Computed values

DFT (PBE) gives TaVSe5 in Pmm2 (remark: doubtful: the gap is so narrow that the bands may be inverted) a mh* (harmonic average over directions) of 0.511 m0. PBE+U predicts that BaLaFe2O5 in Pmma has a net spin moment of 0.11 μB per atom. DFT (PBE) predicts that Al3As2Sb in Imm2 has a me* of 0.35 m0. DFT (PBE) gives InGaZnO4 in R3m (-0.8% biaxial strain in the (0001) plane) (remark: doubtful) a mh* (harmonic average over directions) of 1.009 m0. DFT (PBE) predicts that ZnSnO3 in R32 has an atomic volume of 11.9 A^3/atom. PBE+SOC gives Sr3SiS in P3m1 (at 2 GPa) a calculated minimum direct band gap of 0.589 eV. DFT (PBEsol) gives MgAl in Imma an atomic volume of 19.0 A^3/atom. DFT-LDA predicts that Na5LiS6 in Amm2 has an atomic volume of 20.3 A^3/atom. r2SCAN meta-GGA gives Cs2RbFe2F9 in P63/mmc a net spin moment of 0.71 μB per atom. DFT (PBEsol) gives InGa4AlN6 in R3 a density of 5.909 g/cm^3, an average nearest-neighbor distance of 1.939 Å, a cell parameter a of 5.594 Å, a lattice parameter c of 15.70 Å and a N-site bond length averaged over the 4 nearest neighbours of 1.976 Å. SevenNet-0+D3(BJ) (machine-learned potential) gives GaSbSe2Te in R3m an atomic volume of 25.5 A^3/atom. PET-OMat-S (machine-learned potential) predicts that CoIrNiAl in Pmmm (remark: without LO-TO splitting) has a highest optical phonon frequency at Γ of 336 cm^-1. DFT (PBE) gives SrCu2O2 in I41/amd ((001) biaxial strain, ε = -1.6%) a lowest zone-centre optic mode frequency (negative when imaginary) of 55.81 cm^-1, an average high-frequency dielectric constant of 5.952 and a static refractive index n(0) averaged over directions of 2.440. DFT-LDA gives LiFeF3 in Cmc21 (-1.2% biaxial strain in the (001) plane) a cell parameter a of 2.685 Å, a cell parameter along the b axis of 14.64 Å, a lattice parameter c of 4.895 Å, a density of 4.136 g/cm^3, an average nearest-neighbor distance of 1.910 Å and a shortest F–X distance (X in the first shell) of 1.858 Å. GW (G₀W₀@PBE) predicts that cubic SrF2 has a calculated Eg of 10.25 eV. PET-OMat-S (machine-learned potential) predicts that Cu2NiSn in Fm-3m has an atomic volume of 13.9 A^3/atom. As measured, Cu2NiSn (Fm-3m) has a volume of 13.26 Å³/atom (diffraction). DFT (PBE) gives LuAuGe in P63mc (uniaxial [0001] strain of -0.5%) (remark: doubtful) a mean density of states in a window of roughly ±0.2 eV centred on EF of 0.151 states/eV per atom. PET-OMat-S (machine-learned potential) gives HfSi5C4Ge2 in Pmm2 (remark: without LO-TO splitting) a highest optical phonon frequency at Γ of 720 cm^-1. DFT (PBE) gives SnSiO4 in Cmmm (+3% [010]/[100] shear strain) a mh* (harmonic average over directions) of 1.559 m0. DFT (PBEsol) predicts that YAlTaNbO8 in P2 has an atomic volume of 11.4 A^3/atom. rigid-ion Morse (force field) predicts that Zn2SnGeO6 in R3 has an atomic volume of 10.2 A^3/atom. revPBE+D3(BJ) gives InGa4P2Sb3 in R3m (remark: doubtful) a mean density of states in a window of roughly ±0.2 eV centred on EF of 0.029 states/eV per atom. PBE+U predicts that K6Mn2O7 in P21/c has a net spin moment of 0.00 μB per atom. Stillinger-Weber (force field) predicts that Zn4Se2STe in Pm ((010) biaxial strain, ε = -0.75%) has an elastic strain energy of 1.060 meV atom⁻¹ and an avg. in-plane stress (+ = tension) of -0.984 GPa.